{"compound": "Co3W", "space_group": "R-3m", "system": "constrained to the NbCo3 lattice", "method": "BEEF-vdW", "D(E) averaged from about 0.4 eV below to about 0.4 eV above E_F [states/eV per atom]": 0.838, "spin polarization ratio near the Fermi energy [%]": -11.90, "largest local magnetic moment (spin contribution) [Bohr magnetons]": 0.474}
{"compound": "Cu3AsS3Se", "space_group": "Amm2", "method": "r²SCAN", "D(E) averaged from about 0.4 eV below to about 0.4 eV above E_F [states/eV per atom]": 0.225, "energy relative to the ordered Cm structure [meV per atom]": 1.549}
{"compound": "AlGaZn6", "space_group": "Amm2", "method": "TASK", "D(E) averaged from about 0.4 eV below to about 0.4 eV above E_F [states/eV per atom]": 0.254}
{"compound": "Pb3Si13", "space_group": "R3m", "system": "external pressure of 2 GPa", "method": "r²SCAN", "D(E) averaged from about 0.4 eV below to about 0.4 eV above E_F [states/eV per atom]": 0.129}
{"compound": "C12H8Br2AuN4", "space_group": "P-1", "method": "GAM", "remark": "doubtful: the average over energy may be far from the value at the Fermi level itself, and can even change the other way", "D(E) averaged from about 0.4 eV below to about 0.4 eV above E_F [states/eV per atom]": 0.104}
{"compound": "Sc8C2N2Se3S", "space_group": "C2/m", "system": "-3% biaxial strain in the (001) plane", "method": "MS0", "D(E) averaged from about 0.4 eV below to about 0.4 eV above E_F [states/eV per atom]": 0.250}
{"compound": "PdPtRhW", "space_group": "P4mm", "method": "HSE", "D(E) averaged from about 0.4 eV below to about 0.4 eV above E_F [states/eV per atom]": 0.568}
{"compound": "BiSnAg2Au2", "space_group": "Cmcm", "method": "GGA-PBEsol", "D(E) averaged from about 0.4 eV below to about 0.4 eV above E_F [states/eV per atom]": 0.348}
{"compound": "ZnMoN2", "space_group": "P-6m2", "method": "r²SCAN", "D(E) averaged from about 0.4 eV below to about 0.4 eV above E_F [states/eV per atom]": 0.359, "energy relative to the ordered P63/mmc structure [meV per atom]": 341.6}
{"compound": "HfZr2Mn3", "space_group": "P-3m1", "system": "no spin", "method": "SCAN", "remark": "doubtful: the average over energy may be far from the value at the Fermi level itself, and can even change the other way", "D(E) averaged from about 0.4 eV below to about 0.4 eV above E_F [states/eV per atom]": 1.426}
{"compound": "Co4Fe8SiGe3", "space_group": "P-43m", "method": "AM05", "D(E) averaged from about 0.4 eV below to about 0.4 eV above E_F [states/eV per atom]": 0.702, "spin polarization ratio near the Fermi energy [%]": -7.16, "largest local magnetic moment (spin contribution) [Bohr magnetons]": 2.688}
{"compound": "Ga6Np", "space_group": "P4/mmm", "method": "GGA-PBEsol", "remark": "doubtful", "D(E) averaged from about 0.4 eV below to about 0.4 eV above E_F [states/eV per atom]": 1.277}
{"compound": "BiPd12Y2As", "space_group": "I4/mmm", "method": "MS-PBEl", "D(E) averaged from about 0.4 eV below to about 0.4 eV above E_F [states/eV per atom]": 0.482}
{"compound": "Ga3Cu", "space_group": "P42/mnm", "method": "HSE", "D(E) averaged from about 0.4 eV below to about 0.4 eV above E_F [states/eV per atom]": 0.345}
{"compound": "Ni3Pt5Si4", "space_group": "I-42m", "system": "I-42m order with 75% unlike pairs", "method": "r²SCAN", "D(E) averaged from about 0.4 eV below to about 0.4 eV above E_F [states/eV per atom]": 0.380}
{"compound": "BiSb3Se6", "space_group": "C2/c", "method": "GAM", "D(E) averaged from about 0.4 eV below to about 0.4 eV above E_F [states/eV per atom]": 0.430}
{"compound": "In2PAs", "space_group": "P-6m2", "method": "HSE", "D(E) averaged from about 0.4 eV below to about 0.4 eV above E_F [states/eV per atom]": 0.269}
{"compound": "Bi2SnHg", "space_group": "P4/mmm", "method": "r²SCAN", "D(E) averaged from about 0.4 eV below to about 0.4 eV above E_F [states/eV per atom]": 0.477}
{"compound": "Mo2TaZrS8", "space_group": "Pmm2", "system": "(010)-plane biaxial strain: +1%", "method": "HSE", "D(E) averaged from about 0.4 eV below to about 0.4 eV above E_F [states/eV per atom]": 0.262}
{"compound": "Au3V", "space_group": "Pm-3m", "system": "ferromagnetic alignment", "method": "DFT-LDA", "D(E) averaged from about 0.4 eV below to about 0.4 eV above E_F [states/eV per atom]": 1.075, "spin polarization ratio near the Fermi energy [%]": 49.47, "largest local magnetic moment (spin contribution) [Bohr magnetons]": 2.450}
{"compound": "GaAlPd5Ca", "space_group": "Cmmm", "method": "GGA-PBEsol", "D(E) averaged from about 0.4 eV below to about 0.4 eV above E_F [states/eV per atom]": 0.343, "energy relative to the ordered I4mm structure [meV per atom]": 0.148}
{"compound": "SnTiAgS4", "space_group": "Imma", "method": "DFT-LDA", "D(E) averaged from about 0.4 eV below to about 0.4 eV above E_F [states/eV per atom]": 0.337}
{"compound": "AlMn5Pt6", "space_group": "C2/m", "method": "GGA-PBEsol", "remark": "not the ground state", "D(E) averaged from about 0.4 eV below to about 0.4 eV above E_F [states/eV per atom]": 0.791, "spin polarization ratio near the Fermi energy [%]": -0.47, "largest local magnetic moment (spin contribution) [Bohr magnetons]": 3.608}
{"compound": "CuCo7Ta3Mo", "space_group": "P3m1", "method": "GGA-PBEsol", "D(E) averaged from about 0.4 eV below to about 0.4 eV above E_F [states/eV per atom]": 1.393, "spin polarization ratio near the Fermi energy [%]": -11.39, "largest local magnetic moment (spin contribution) [Bohr magnetons]": 0.796}
{"compound": "CoLaGe", "space_group": "P4/nmm", "system": "antiferromagnetic order between adjacent (001) planes", "method": "GGA-PBEsol", "D(E) averaged from about 0.4 eV below to about 0.4 eV above E_F [states/eV per atom]": 0.776, "largest local magnetic moment (spin contribution) [Bohr magnetons]": 0.473, "ΔE vs. the FM-initialized calculation [meV per Co atom]": 1.69}
{"compound": "GaNiF6", "space_group": "R-3", "system": "spin-paired calculation", "method": "DFT-LDA", "D(E) averaged from about 0.4 eV below to about 0.4 eV above E_F [states/eV per atom]": 0.609}
{"compound": "NiCu3Zr12", "space_group": "I4/mmm", "method": "r²SCAN", "D(E) averaged from about 0.4 eV below to about 0.4 eV above E_F [states/eV per atom]": 0.881}
{"compound": "Au2USi2", "space_group": "I4/mmm", "method": "HISS", "D(E) averaged from about 0.4 eV below to about 0.4 eV above E_F [states/eV per atom]": 0.181, "largest local magnetic moment (spin contribution) [Bohr magnetons]": 2.719, "measured": "ordered moment = 0.9 μB (tetragonal ThCr2Si2 type, single crystal, for U, 2 K, single-crystal neutron diffraction with bulk magnetization)"}
{"compound": "In4Ca4AsP3", "space_group": "Pm", "method": "GGA-PBEsol", "D(E) averaged from about 0.4 eV below to about 0.4 eV above E_F [states/eV per atom]": 0.264}
{"compound": "Co6NiGe4", "space_group": "P3m1", "method": "r²SCAN", "D(E) averaged from about 0.4 eV below to about 0.4 eV above E_F [states/eV per atom]": 0.711, "spin polarization ratio near the Fermi energy [%]": -42.08, "largest local magnetic moment (spin contribution) [Bohr magnetons]": 1.987}
{"compound": "Ti6TeS", "space_group": "Amm2", "system": "Amm2-type order, 0% pairs of dissimilar atoms", "method": "r²SCAN+rVV10", "D(E) averaged from about 0.4 eV below to about 0.4 eV above E_F [states/eV per atom]": 0.809}
{"compound": "GaAlSr6O2", "space_group": "I4/mmm", "method": "HSE", "D(E) averaged from about 0.4 eV below to about 0.4 eV above E_F [states/eV per atom]": 0.592}